{"compound": "GeSn2Te3", "space_group": "#164", "method": "HSE06", "average volume per atom [Å³ per atom]": 30.1}
{"compound": "CaMg2NAs", "space_group": "#123", "method": "r2SCAN", "average volume per atom [Å³ per atom]": 17.1}
{"compound": "LaAuZn2Ga", "space_group": "#119", "method": "rMS-RPBEl", "average volume per atom [Å³ per atom]": 20.1}
{"compound": "LaTaN2Se", "space_group": "#99", "method": "SCAN+rVV10", "average volume per atom [Å³ per atom]": 18.8}
{"compound": "RuPtO4", "space_group": "Cmmm", "method": "r2SCAN", "average volume per atom [Å³ per atom]": 10.7}
{"compound": "HgS", "space_group": "#186", "method": "LDA", "average volume per atom [Å³ per atom]": 24.8, "experiment": "HgS (F-43m): volume = 25.05 Å³/atom (diffraction)"}
{"compound": "Ga2Al3As5", "space_group": "#8", "system": "-2.4% strain applied along the [100] axis", "method": "vdW-DF3-opt1", "average volume per atom [Å³ per atom]": 22.7}
{"compound": "HfMoSn", "space_group": "#139", "method": "r²SCAN+SOC", "average volume per atom [Å³ per atom]": 20.2}
{"compound": "Mg2CdZn2Se5", "space_group": "Imm2", "method": "PBEsol", "average volume per atom [Å³ per atom]": 25.0}
{"compound": "ScInN2", "space_group": "#160", "system": "-0.5% (0001) biaxial strain", "method": "LDA", "average volume per atom [Å³ per atom]": 14.5}
{"compound": "RbAg2RhF6", "space_group": "#148", "system": "+0.8% (11-20) biaxial strain", "method": "PBEsol", "average volume per atom [Å³ per atom]": 16.5}
{"compound": "Tl2S", "space_group": "P-3m1", "method": "PET-OMat-S (machine-learned potential)", "average volume per atom [Å³ per atom]": 33.6, "experiment": "volume = 28.71 Å³/atom (diffraction)"}
{"compound": "MgO2", "space_group": "#205", "system": "-1% (001) biaxial strain", "method": "MS-PBEl", "average volume per atom [Å³ per atom]": 9.6}
{"compound": "Rb6OTe2", "space_group": "#225", "method": "PBEsol", "average volume per atom [Å³ per atom]": 36.5}
{"compound": "YMnF6", "space_group": "#225", "method": "LDA", "average volume per atom [Å³ per atom]": 16.4}
{"compound": "Sc2TeSe", "space_group": "P-6m2", "method": "PBEsol", "average volume per atom [Å³ per atom]": 22.1}
{"compound": "NaMgAuF6", "space_group": "#149", "method": "LDA", "average volume per atom [Å³ per atom]": 12.4}
{"compound": "Na2Hf2O5", "space_group": "C2/m", "system": "-0.75% uniaxial strain along [100]", "method": "PBEsol", "average volume per atom [Å³ per atom]": 16.3}
{"compound": "Cu2SnGaP4", "space_group": "#82", "method": "r²SCAN+D3(BJ)", "average volume per atom [Å³ per atom]": 19.5}
{"compound": "Ca3GaO", "space_group": "#221", "system": "+0.8% (001) biaxial strain", "method": "PBEsol", "remark": "doubtful: the k-mesh, or the interpolation on it, may be too coarse", "average volume per atom [Å³ per atom]": 21.5}
{"compound": "Ga4AlBSb6", "space_group": "#156", "method": "PBEsol", "average volume per atom [Å³ per atom]": 26.8}
{"compound": "Rh2NiZn4", "space_group": "#139", "method": "HISS", "average volume per atom [Å³ per atom]": 14.2}
{"compound": "ScCuS2", "space_group": "P3m1", "method": "PET-MAD-S 1.6 (machine-learned potential)", "average volume per atom [Å³ per atom]": 18.2, "experiment": "volume = 18.40 Å³/atom (diffraction)"}
{"compound": "CrTe2", "space_group": "#205", "method": "SevenNet-0 (machine-learned potential)", "average volume per atom [Å³ per atom]": 24.6}
{"compound": "TaWMo4", "space_group": "#12", "method": "r2SCAN", "average volume per atom [Å³ per atom]": 16.0}
{"compound": "Mg3ZnSe4", "space_group": "R-3m", "method": "MACE-MPA-0 (machine-learned potential)", "average volume per atom [Å³ per atom]": 20.4}
{"compound": "defect zinc-blende Si3P4", "method": "r2SCAN", "average volume per atom [Å³ per atom]": 18.7}
{"compound": "TaPt2SSe5", "space_group": "#156", "method": "HSE06+D3(BJ)", "average volume per atom [Å³ per atom]": 19.7}
{"compound": "SiC", "space_group": "#44", "method": "PBEsol", "average volume per atom [Å³ per atom]": 10.8, "experiment": "SiC (R3m): volume = 10.36 Å³/atom (diffraction)"}
{"compound": "Al5P2As2Sb", "space_group": "#160", "method": "vdW-DF3-opt2", "average volume per atom [Å³ per atom]": 23.3}
{"compound": "Mg3ZnO4", "space_group": "#47", "system": "P = 8 GPa", "method": "r²SCAN+rVV10", "average volume per atom [Å³ per atom]": 8.9}
{"compound": "YTlSSe", "space_group": "#187", "system": "-1.2% strain applied along the [0001] axis", "method": "LC-ωPBE", "average volume per atom [Å³ per atom]": 27.2}